Calculated properties

compound, space group, case, expt., theory, remark, result
PdIrRu4Ge2, P-4m2, -, -, HSE06, -, electronic density of states near the Fermi level (within about 0.2 eV) 0.393 states/eV per atom
B2 AlFe, -, under +3% shear between [001] and [110], unstrained AlFe (Pm-3m): ordered moment 0 μB (for Fe), HSE06, "doubtful: the cells may be in different spin or electronic states, so their differences needn't come from the stated change", electronic density of states near the Fermi level (within about 0.2 eV) 0.164 states/eV per atom; spin polarisation of the electronic states near the Fermi level -18.96 %; largest local spin magnetic moment μ_spin 1.036 Bohr magnetons
Ag5ScAs, P4/mmm, -, -, HSE06, -, electronic density of states near the Fermi level (within about 0.2 eV) 0.358 states/eV per atom
Zr3S3Se2Te, P3m1, -, -, LDA, -, electronic density of states near the Fermi level (within about 0.2 eV) 0.196 states/eV per atom
Cu3Co2Hf3, P-62m, -, -, PBEsol, -, electronic density of states near the Fermi level (within about 0.2 eV) 0.841 states/eV per atom
SnPt6Nb, P4/mmm, -, -, AM05, -, electronic density of states near the Fermi level (within about 0.2 eV) 0.652 states/eV per atom
ZnMgCaSi2, I-4m2, -, -, WC, -, electronic density of states near the Fermi level (within about 0.2 eV) 0.335 states/eV per atom
SnAgNi2, Ama2, under an applied pressure of 8 GPa, -, r2SCAN, -, electronic density of states near the Fermi level (within about 0.2 eV) 0.574 states/eV per atom
RhNb2, Fmmm, -, -, r2SCAN, -, electronic density of states near the Fermi level (within about 0.2 eV) 0.946 states/eV per atom; average band velocity magnitude at EF 4.474 10⁵ m/s; shear modulus (VRH average) 54.02 GPa; Hill Young's modulus EH 149.1 GPa; Poisson's ratio νH in the Hill approximation 0.381; vL (polycrystal) 5.380 km s⁻¹
Sc3CAs, Cmcm, -, -, r2SCAN+SOC, -, electronic density of states near the Fermi level (within about 0.2 eV) 0.702 states/eV per atom
CoNiCu4Al4, Cm, at 1.5 GPa, -, PBEsol, -, electronic density of states near the Fermi level (within about 0.2 eV) 0.537 states/eV per atom
Fe7Ni3, C2/m, -1% uniaxial strain along [001], -, PBEsol, -, electronic density of states near the Fermi level (within about 0.2 eV) 1.246 states/eV per atom; spin polarisation of the electronic states near the Fermi level -2.19 %; largest local spin magnetic moment μ_spin 2.299 Bohr magnetons; strain energy 0.469 meV atom⁻¹; uniaxial stress (tension positive) -1.268 GPa
PtCo4Mo, F-43m, +3% equibiaxial strain in (001), -, LDA, -, electronic density of states near the Fermi level (within about 0.2 eV) 1.571 states/eV per atom; spin polarisation of the electronic states near the Fermi level -56.20 %; largest local spin magnetic moment μ_spin 0.699 Bohr magnetons
PtBa4, Pm-3m, -, -, r2SCAN+rVV10, -, electronic density of states near the Fermi level (within about 0.2 eV) 0.736 states/eV per atom
InZn2Y, Cmcm, -, -, r2SCAN, -, electronic density of states near the Fermi level (within about 0.2 eV) 0.313 states/eV per atom
Sc5SiTe4, I4/m, -, -, r2SCAN+D3(BJ)-ATM+SOC, -, electronic density of states near the Fermi level (within about 0.2 eV) 0.593 states/eV per atom